Computed values

- AuSi7(P2O7)8 in P-1, #2: hybrid DFT (HSE06) theoretical band gap 2.22 eV
- LiAlGeSiN4 in Pc, #7: G0W0 with spin-orbit coupling theoretical band gap 5.93 eV
- Rb4Mg3Cl10 in I4/mmm: evGW0 theoretical band gap 8.38 eV
- Sr3PbSc2As2O12 in Pn-3m, #224: hybrid DFT (HSE06) theoretical band gap 5.16 eV
- LiMg2GaTe4 in I-42m, #121, start: r²SCAN: GW (G₀W₀@r²SCAN) theoretical band gap 3.30 eV
- Mg2ZnO3 in Immm, #71: DFT (r2SCAN) theoretical band gap 3.65 eV
- FeAlCr2O6 in R3: hybrid DFT (HSE06) theoretical band gap 3.50 eV
- K2BiNbO6 in Fm-3m, #225: hybrid DFT (HSE06) theoretical band gap 1.95 eV
- AuTi15O32 in P-1, #2: DFT (r2SCAN) theoretical band gap 0.74 eV
- Zn2SnSiAs4 in I-4, #82: QSGW theoretical band gap 1.64 eV
- K9Sb3H5Br in P1, start: r²SCAN: GW (G₀W₀@r²SCAN) theoretical band gap 3.59 eV
- SrSnF6 in P42/m, #84: hybrid DFT (HSE06) theoretical band gap 7.43 eV
- AcInO3 in Pnma, #62: hybrid DFT (HSE06) theoretical band gap 3.96 eV
- arsenopyrite-type cobalt diantimonide: DFT (r2SCAN) theoretical band gap 0.00 eV [expt.: band gap 0.17 eV (thermal gap)]
- Pb2HfO4 in P42/mbc, #135: an optimally tuned hybrid with spin-orbit coupling theoretical band gap 3.59 eV
- USc6C6 in P1, #1: DFT (r2SCAN) theoretical band gap 0.26 eV
- HfGe53 in F-43m: r²SCANh theoretical band gap 0.95 eV
- zirconium dioxide in Pbcn, #60: hybrid DFT (HSE06) theoretical band gap 5.96 eV [expt.: ZrO2 (phase not stated): band gap 5.8 eV]
- silver(I) iodide in Fm-3m, #225: HSE06+D3 theoretical band gap 1.63 eV [expt.: AgI (wurtzite, P63mc): band gap 2.8 eV (300 K)]
- SmZnAsO in R-3m, #166: hybrid DFT (HSE06) (remark: 4f levels left out) theoretical band gap 1.58 eV [expt.: SmZnAsO (P4/nmm): band gap 1.9 eV (optical)]
- Rb2BeSiO4 in F-43m: GW (G₀W₀@r²SCAN) theoretical band gap 7.91 eV
- CuNiO2 in I41/amd, #141: DFT (r2SCAN) theoretical band gap 0.18 eV [expt.: CuNiO2 (phase not stated): band gap 2.4 eV (sol-gel film, grain size 115 nm)]
- AgMgBeAlTe4 in Pc, #7: hybrid DFT (HSE06) theoretical band gap 2.77 eV
- LiAlSi2C3 in Cmc21, #36: hybrid DFT (HSE06) theoretical band gap 3.19 eV